DFT results

AgAl$_{5}$Cu$_{4}$ (space group C2/m, #12) was studied in PET-OMat-S (machine-learned potential), where its bulk elastic modulus equals 101 GPa.

Within PET-OMAD-S (machine-learned potential), HfN$_{3}$W$_{2}$ (space group P$\bar{3}$m1, #164) is found to have a bulk elastic modulus of 355 GPa.

C$_{2}$HfNb (space group P4/mmm, #123) was studied in DFT-r2SCAN, where its bulk elastic modulus equals 278 GPa.

Al$_{3}$AsBiSb (space group P3m1, #156) was studied in DFT-r2SCAN, where its bulk elastic modulus equals 56 GPa.

C$_{3}$HfTi$_{2}$ (space group I4/mmm, #139) was studied in DFT-PBEsol, where its bulk elastic modulus equals 257 GPa.

Within CHGNet 0.3.0 (machine-learned potential), Cu3Au-type MnPt$_{3}$ is found to have a bulk elastic modulus of 152 GPa.

AsGa$_{4}$P$_{2}$Sb (space group R3m, #160) was studied in GFN1-xTB (tight binding), where its bulk elastic modulus equals 62 GPa.

Within PET-MAD-S 1.6 (machine-learned potential), Pb5C4Ge (space group R3m) is found to have a bulk elastic modulus of 68 GPa.

BrNPt$_{2}$ (space group P$\bar{4}$m2, #115) was studied in optB88-vdW, where its bulk elastic modulus equals 114 GPa.

Al$_{3}$GaP$_{4}$ (space group P$\bar{4}$3m, #215) was studied in PET-OMAD-S (machine-learned potential), where its bulk elastic modulus equals 82 GPa.

Within PET-MAD-S 1.6 (machine-learned potential), TiWN2 (space group Pmm2) is found to have a bulk elastic modulus of 285 GPa.

GeMg$_{2}$O$_{6}$Ti (space group R3, #146) was studied in rigid-ion Morse (force field), where its bulk elastic modulus equals 176 GPa.

AsPt$_{2}$SbY$_{2}$ (space group R3m, #160) was studied in DFT-PBE, where its bulk elastic modulus equals 100 GPa.

Within DFT (LDA), C15 Bi$_{2}$Rb is found to have a bulk elastic modulus of 35 GPa.

TaSnSe4 (space group P2/m) was studied in rev-vdW-DF2, where its bulk elastic modulus equals 33 GPa.

CdIn$_{2}$S$_{4}$ (space group I$\bar{4}$, #82) was studied in DFT-r2SCAN, where its bulk elastic modulus equals 32 GPa. In experiments on CdIn2S4 (Fd-3m), the bulk modulus is 78 GPa (powder, high-pressure X-ray diffraction).

Within DFT-PBEsol, AsSc (space group Fm$\bar{3}$m, #225) (on the lattice of YAs) is found to have a bulk elastic modulus of 41 GPa.

WN2 (space group P63/mmc) was studied in AM05, where its bulk elastic modulus equals 379 GPa.

Within DFT (LDA), tetragonal perovskite O$_{3}$RbTa (space group P4mm, #99) is found to have a bulk elastic modulus of 192 GPa.

W4CoCu (space group R-3m) was studied in EAM (force field) (remark: doubtful: it relaxed to a cell whose proportions differ from the given one's by over 8%), where its bulk elastic modulus equals 204 GPa.

Ru (space group Fm-3m) was studied in MACE-MPA-0 (machine-learned potential), where its bulk elastic modulus equals 322 GPa. As measured, Ru (hexagonal, P63/mmc) has a bulk modulus of 321 GPa.

CSi$_{7}$ (space group Amm2, #38) was studied in PET-OMat-S (machine-learned potential), where its bulk elastic modulus equals 96 GPa.

BaFe$_{2}$O$_{6}$Sn (space group P4/mmm, #123) was studied in PET-OMat-S (machine-learned potential), where its bulk elastic modulus equals 140 GPa.

Within DFT-PBE, ScInN2 (space group R3m) is found to have a bulk elastic modulus of 131 GPa.